DFT results

Within r2SCAN, AgCs2F4 in I4/mmm, tetragonal is found to have a volume per atom of 21 Å^3/atom. As measured, it has a volume of 21.27 Å³/atom (diffraction).
Within PBEsol, neutral antisite sulfur on the germanium sublattice (site 1 of 4) in SnGe4S2Te3 in Cm, monoclinic (supercell of 30 atoms) is found to have a mean outward displacement of first-shell atoms from the defect site of 0.042 Å and a greatest distance moved by any host atom of 0.267 Å.
Cu2NiCo in R-3m, rhombohedral was studied in PBEsol+DMFT, where its maximum long-time d-shell magnetic moment in the paramagnetic phase equals 0.984 μ_B, its maximum short-time (τ = 0) d-shell moment equals 1.644 μ_B and its quasiparticle mass enhancement factor m*/mb equals 2.559.
Within PBEsol+D3(BJ), an isolated sheet of SnGeS2Se2 in Cm, monoclinic (4-layer) (remark: doubtful) is found to have a conduction band minimum below the vacuum level of 5.4 eV.
A neutral nickel monovacancy in Ni2BaSi in P6_3/mmc, hexagonal (supercell of 32 atoms) was studied in r2SCAN, where its DOS near EF (about ±0.4 eV) equals 0.649 states/eV per atom.
The (11-20) surface plane of ReZnF6 in R-3, rhombohedral (7.8 Å thick film) was studied in HISS, where its conduction band minimum below the vacuum level equals 4.2 eV.
A sulfur atom occupying an oxygen lattice site in GdRbO2 in R-3m, rhombohedral (1 out of 14) was studied in DD-RSH-CAM, where its theoretical largest energy gap near the Fermi level equals 5.594 eV, its theoretical energy separation between the highest filled and lowest empty states equals 5.594 eV, its net μ_spin per cell equals 49 μ_B and its maximum local spin moment equals 6.994 μ_B.
Within revTPSS, Al5Sb3Se3 in Pmm2, orthorhombic is found to have a formation energy per atom of -0.4 eV per atom.
Within DSH, a tantalum atom occupying a selenium lattice site in AlAgSe2O8 in C2/m, monoclinic (1 out of 8) (remark: doubtful) is found to have a theoretical largest energy gap near the Fermi level of 3.153 eV.
Within r2SCAN+D3(BJ), an iodine atom occupying a sulfur lattice site (site 3 of 5) in Hf3S5Te in P3m1, trigonal (1 out of 20) is found to have a lattice constant a of 3.683 Å, a lattice constant c of 18.50 Å, a doped-site bond distance d_avg, averaged over the 3 nearest neighbours of 2.949 Å and an atomic volume change ΔΩ/Ω0 of 2.088 %.
CuNb2 in P4/nmm, tetragonal was studied in HSE06, where its theoretical electronic band gap equals 0.0 eV.
Neutral antisite germanium on the ruthenium sublattice in Ru2LaMgGe2 in P4mm, tetragonal (vs. pure elements, 24 atoms/cell) was studied in r2SCAN+SOC (remark: doubtful: it includes the strain energy of another functional's geometry), where its defect formation energy equals 2.2 eV.
The (010) surface of Sc6PtSe5 in C2/m (5.7 Å film) was studied in HSE06, where its ionization potential equals 3.3 eV.
A germanium atom occupying an aluminum lattice site in AlSr3O4F in I4/mcm, tetragonal (1 out of 4) was studied in r2SCAN, where its net μ_spin per cell equals 1.002 μ_B and its maximum local spin moment equals 0.191 μ_B.
Within PBEsol, the (11-20) surface plane of SnInBr3 in R3c, rhombohedral (11.9 Å thick film) (remark: doubtful: the cells may differ in a second way, such as a distortion that only some of them made, so their differences needn't come from the stated change) is found to have a surface formation energy of 0.1 J m⁻².
The (110) surface plane of Pd4Pt5Rh in P4/mmm, tetragonal (5.8 Å thick film) was studied in PET-MAD-S 1.6 (machine-learned potential), where its surface formation energy equals 2.0 J m⁻².
Ge substituting for Ga (site 1 of 3) in Ca2Pt3InGa4 in C222 (1 in 12) was studied in PBEsol, where its DOS near EF (about ±0.4 eV) equals 0.450 states/eV per atom.
Within LDA, an isolated sheet of Nb2TaHfS8 in C2/m, monoclinic (2-layer) is found to have a DOS near EF (about ±0.2 eV) of 0.386 states/eV per atom.
Within r2SCAN, the (010) surface plane of NiY2Ge in P2_1/m, monoclinic (6.1 Å thick film) is found to have a workfunction of 3.3 eV.
A gallium atom occupying a tin lattice site in SnSr4O6 in R-3c, rhombohedral (1 out of 4) was studied in r2SCAN+rVV10 (remark: doubtful: it includes the strain energy of another functional's geometry), where its substitution energy E_sub equals 1.8 eV.
BeCd4Se5 in I-4 was studied in r2SCAN, where its formation energy per atom equals -0.8 eV per atom.
MgPb4S2Se3 in R3m was studied in HSE06, where its theoretical minimum vertical band gap equals 0.956 eV.
Within r2SCAN, the (100) surface plane of Pt3Co8 in C2/m, monoclinic (7.8 Å thick film) is found to have a theoretical electronic band gap of 0.0 eV.
Within r2SCAN, a neutral Au vacancy (next to 12 Au) in PtAu7 in Fm-3m (32-atom cell, Pt-rich) is found to have a defect formation energy of 0.4 eV.